First-principles data

Experimentally, LaRbS2 (R-3m) has a band gap of 3.84 eV (doped, band edge in photoluminescence excitation). Within r²SCAN, the point defect Lu_La in LaRbS₂ (R-3m) (1 in 7) is found to have a computed width of the largest electronic gap close to EF of 2.934 eV and a computed E_LUMO − E_HOMO of 2.934 eV.
Within PBE, NiPdSi₂(100) (Pmn2₁) (10.2 Å film) is found to have a work function φ of 4.74 eV.
Ge₂HfSn (R3m) was studied in revPBE, where its near-Fermi-level density of states (DOS, window half-width ≈ 0.4 eV) equals 0.266 states/eV per atom.
B₂CLuNi₂(100) (I4/mmm) (5.2 Å film) was studied in PBEsol (remark: doubtful: it includes the strain energy of another functional's geometry), where its surface energy equals 2.77 J m⁻².
Within PBEsol, HfZrPbSiO8 (I-4m2) (remark: doubtful: the cell and its end members may not have kept one structure) is found to have a formation energy referenced to the I-4m2 phases of Zr₂PbSiO₈ and Hf₂PbSiO₈ of -1.492 meV atom⁻¹.
Mo₃Te₈V (Pm) was studied in rVV10, where its near-Fermi-level density of states (DOS, window half-width ≈ 0.4 eV) equals 0.443 states/eV per atom.
Experiment gives B6Ni23 (Fm-3m) a = 10.761 Å (diffraction). Within PBE, Cr23C6-type B₆Ni₂₃ is found to have a cell parameter a of 10.44 Å.
Sb4S3Te3 (Cm) was studied in PET-OMat-S+D3(BJ) (machine-learned potential), where its mean atomic volume equals 27.7 Å³ per atom.
antiperovskite Y3TlC (Pm-3m) was studied in PBEsol, where its cell parameter a equals 4.855 Å, its ρ_calc equals 7.011 g/cm³, its average distance from each atom to its closest neighbor equals 2.628 Å and its mean bond length at the C site for 6-fold coordination equals 2.427 Å.
As measured, Ag2O (Pn-3m) has a band gap of 1.46 eV (p-type). Within HSEsol, cuprite-type Ag₂O is found to have a computed min. direct gap of 1.180 eV.
A neutral Sn vacancy in Sn3Ge3N8 (R-3m) (28-atom cell, from the pure elements) was studied in revPBE (remark: doubtful: it includes the strain energy of another functional's geometry), where its formation energy E_f equals 5.31 eV.
MgScGaO4 (R3m) was studied in r²SCAN, where its mean atomic volume equals 11.3 Å³ per atom.
Ti3MoN2 (Imm2) was studied in PBEsol (remark: doubtful: it includes the strain energy of another functional's geometry), where its E_f equals -1.24 eV per atom.
As₂W(110) (C2/m) (12.4 Å film) was studied in PBE, where its work function φ equals 4.77 eV.
A two-dimensional structure of 4H-GaSe (1 layer) was studied in GLLB-SC, where its hole conductivity effective mass (directional harmonic mean) equals 2.931 m₀.
A neutral Ti-on-Pt antisite (next to 3 S and 3 Se) in TiPt2S2Se4 (P3m1) (36-atom cell) was studied in PBE+D3(BJ), where its mean radial displacement of the defect's first coordination shell (positive outward) equals 0.047 Å and its largest displacement of a host atom equals 0.098 Å.
The neutral point defect V_N (next to 2 Ta and 4 W) in N₂TaW (Imm2) (32-atom cell, from the pure elements) was studied in PBE, where its formation energy E_f equals 1.02 eV.
Within LDA, HfO₄Zr(010) (P2₁/m) (5.4 Å film) (remark: doubtful: it includes the strain energy of another functional's geometry) is found to have a surface energy of 2.27 J m⁻².
Within PBEsol, Mn₂O₆SnZr (R3) is found to have a largest on-site spin moment of 4.324 Bohr magnetons.
A two-dimensional structure of Bi₅SbTe₉ was studied in HSE06@PBE, where its ionisation energy equals 5.55 eV.
Within PET-OMat-S (machine-learned potential), the point defect W_Zr in CHf₂N₃Zr₂ (R-3m) (1 in 8) is found to have an energy of substitution of 3.73 eV.
The (001) surface of rock-salt ScN (Fm-3m) (17.9 Å film) was studied in PBEsol, where its near-Fermi-level density of states (DOS, window half-width ≈ 0.2 eV) equals 0.022 states/eV per atom.
Within PBEsol, the (100) surface of Sc4AlN5 (C2/m) (13.5 Å film) is found to have an average distance from each atom to its closest neighbor of 2.083 Å, a geometric slab thickness excluding atomic radii of 12.20 Å and a min. internuclear distance of 1.876 Å.
A sheet of BiSbSTe2 (R3m) (2 layers) was studied in PBE+D3(BJ), where its average distance from each atom to its closest neighbor equals 2.924 Å, its vertical distance between the top and bottom atoms equals 16.98 Å and its mean layer spacing equals 9.750 Å.
C₂Ca-II was studied in BLYP, where its computed width of the largest electronic gap close to EF equals 2.126 eV and its computed E_LUMO − E_HOMO equals 2.126 eV.
beta-O₂Sb(001) (11.7 Å film) was studied in r²SCAN, where its average distance from each atom to its closest neighbor equals 1.999 Å, its geometric slab thickness excluding atomic radii equals 10.89 Å and its min. internuclear distance equals 1.946 Å.
Experimentally, CdSe (P63mc) has an ionisation energy of 6.6 eV (photoemission threshold). wurtzite CdSe(10-10) (P6₃mc) (14.9 Å film) was studied in PBEsol, where its ionisation energy equals 5.69 eV.
CdSSeZn(11-20) (P3m1) (6.2 Å film) was studied in HSE06@PBE, where its electron affinity equals 3.73 eV.
BiSbTe₃ (C2/m) was studied in PBE+D3(BJ), where its cell parameter a equals 20.11 Å, its cell length b equals 4.327 Å, its lattice parameter c equals 7.503 Å, its ρ_calc equals 7.314 g/cm³, its average distance from each atom to its closest neighbor equals 3.044 Å and its angle between the a and c axes of the conventional cell equals 97.12 degrees.
Within r2SCAN+D3(BJ), a two-dimensional structure of AsGeSe (Pnna) (2 layers) is found to have a cleaving energy of 0.31 J m⁻².
O substituting for N (next to 1 Hf, 3 Nb and 2 Ta) in HfTaNb4N6 (Pm) (1 in 12) was studied in PBEsol, where its energy of substitution equals -0.76 eV.
Cu₂Ni(100) (C2/m) (11.4 Å film) was studied in LDA, where its near-Fermi-level density of states (DOS, window half-width ≈ 0.2 eV) equals 0.951 states/eV per atom.